compound & space group & measured & theory & cell volume per atom [Å^3/atom] \\
\hline
Cs$_{2}$TeF$_{6}$ & P-3m1, No. 164 & - & DFT-r2SCAN & 20.2 \\
GaBr$_{3}$ & P2$_{1}$/c, No. 14 & volume 32.76 Å³/atom (diffraction) & r²SCAN+D4 & 32.6 \\